Calculated properties

Calculations on HfZnN₂ (I4̄2d) with PBEsol yield a lowest zone-center optical phonon frequency (negative if imaginary) of 130.6 1/cm, an average electronic part of the relative permittivity of 6.929, a mean κ_lat (T = 300 K) of 19.36 W m⁻¹ K⁻¹, a lattice thermal conductivity perpendicular to the c axis at room temperature of 18.74 W m⁻¹ K⁻¹, a c-axis lattice thermal conductivity at room temperature of 20.59 W m⁻¹ K⁻¹ and a κ_l,avg (300 K, no isotope scattering) of 20.43 W m⁻¹ K⁻¹.
With r²SCAN+rVV10, we obtain for Ti₂BaO₅ (C2) an atomic volume of 12.6 Å3/atom. Experimentally, it has a volume of 12.70 Å³/atom (293 K, diffraction).
With r²SCAN, we obtain for Cd₃NiO₄ (Pmmm) a magnetic moment of 0.00 Bohr magnetons per atom.
With SG4, we obtain for GePtO₄ (I4₁md) an atomic volume of 10.1 Å3/atom.
Calculations on Al₂B₃N₅ (Imm2) with r²SCANh yield a calculated band gap of 4.47 eV.
Calculations on GeVAsO₆ (P312) with HSE06 (remark: doubtful) yield an effective mass of electrons of 1.34 m_e.
With r²SCAN, we obtain for Sc₂GeSe (R3̄m) (applied [0001]–[11̄00] shear of +1.12%) a mean NN distance of 2.718 Å, a shortest Ge–neighbor distance in the first coordination shell of 2.694 Å and a distance from germanium to the furthest atom in its first coordination sphere of 2.708 Å.
With r²SCAN, we obtain for Al₃Rh₂Re (P4/mmm) a D(E) averaged from about 0.4 eV below to about 0.4 eV above E_F of 0.513 states/eV per atom and a maximum zone-centre phonon frequency ω_max of the modelled cell of 405.6 1/cm.